Computed values

Task: estimate the HSE06@PBE result for SnSi₇ (C2/m, #12).
Answer: calculated band-gap energy 0.78 eV

Q: What does SCAN give for a sheet of GeTe?
A: The calculated band-gap energy is 0.90 eV.

Q: What does PBE+D3(BJ) give for the (110) surface of zinc-blende AlP (F-43m) (13.6 Å film)?
A: The calculated band-gap energy is 1.04 eV.
In the lab, bulk AlP (F-43m) shows a band gap of 2.45 eV (300 K).

Q: What does r2SCAN give for a PbCdSSe(112̄0) slab (R3m, #160) (d_slab = 8.0 Å)?
A: The calculated band-gap energy is 1.89 eV.

Q: What does PBEsol give for an orthorhombic LuCrO₃(100) slab (d_slab = 5.5 Å) (remark: not the ground state)?
A: The calculated band-gap energy is 0.42 eV.

Task: estimate the PBE+D4 result for a nanosheet of AlBr₃ (C2/m, #12) (1 layer thick).
Answer: calculated band-gap energy 4.01 eV

Task: estimate the rVV10 result for SnGe2SiO8 (Pm).
Answer: calculated band-gap energy 1.37 eV

Q: What does LDA give for a rock-salt LiCl(110) slab (Fm3̄m, #225) (d_slab = 9.0 Å)?
A: The calculated band-gap energy is 4.92 eV.
When bulk LiCl (Fm-3m) is measured, the band gap is 9.4 eV.

Q: What does HSEsol give for Pb₂Ti₂O₅S (Amm2, #38)?
A: The calculated band-gap energy is 2.72 eV.

Q: What does HSE06@PBE give for a monoclinic Ga₂O₃(100) slab (d_slab = 17.9 Å)?
A: The calculated band-gap energy is 3.96 eV.
When bulk Ga2O3 (β, C2/m) is measured, the optical gap is 4.7 eV (single crystal, (100) face, UV transmission).

Q: What does LAK give for cubic SrSnO3 (Pm-3m)?
A: The calculated band-gap energy is 2.68 eV.
In the lab, SrSnO3 (Pnma) shows a band gap of 3.93 eV.

Task: estimate the B3LYP result for Li₄H₄SeSO₁₀ (P1, #1).
Answer: calculated band-gap energy 6.57 eV

Task: estimate the HSE06@PBE result for Cs2BrI (P4/mmm).
Answer: calculated band-gap energy 4.65 eV

Q: What does PBEsol give for a slab model of the (010) surface of Pd₃P (≈7 Å thick, Pd → Sc substitution at the outermost Pd sites)?
A: The calculated band-gap energy is 0.00 eV.

Task: estimate the r2SCAN+rVV10 result for Mg3ICl5 (P31m).
Answer: calculated band-gap energy 5.42 eV

Q: What does HSEsol give for a SnPbSTe(112̄0) slab (R3m, #160) (d_slab = 8.8 Å)?
A: The calculated band-gap energy is 1.41 eV.

Q: What does LDA give for Fe₃Ag (Pm3̄m, #221)?
A: The calculated band-gap energy is 0.00 eV.

Q: What does HSEsol give for a CaF₂(010) slab (Pnma, #62) (d_slab = 7.1 Å)?
A: The calculated band-gap energy is 8.46 eV.
Experimentally, bulk CaF2 (Fm-3m) has a band gap of 12.0 eV.

Task: estimate the HSE06@PBE result for Ga₃Al₂As₄P (Cm, #8).
Answer: calculated band-gap energy 2.04 eV

Q: What does PBE+D3(BJ) give for AuAl (P21/m)?
A: The calculated band-gap energy is 0.00 eV.
Experiment gives it a band gap of 0 eV (monoclinic B31, metallic, no gap).

Task: estimate the PBE result for Ge₂N₂O (Imm2, #44).
Answer: calculated band-gap energy 2.41 eV

Task: estimate the PBE result for a NiAl(001) slab (Pmmn, #59) (d_slab = 5.1 Å).
Answer: calculated band-gap energy 0.00 eV
Experiment gives bulk NiAl (CsCl structure, Pm-3m) a band gap of 0 eV (metallic, no gap).

Q: What does PBE give for BaSr3Sc2Nb2O12 (P4mm)?
A: The calculated band-gap energy is 0.80 eV.

Task: estimate the HSE06 result for a nanosheet of Al₂TeSe (R3m, #160) (4-layer) (remark: doubtful: the run may have ended in a false, metastable or unconverged electronic or spin state).
Answer: calculated band-gap energy 1.54 eV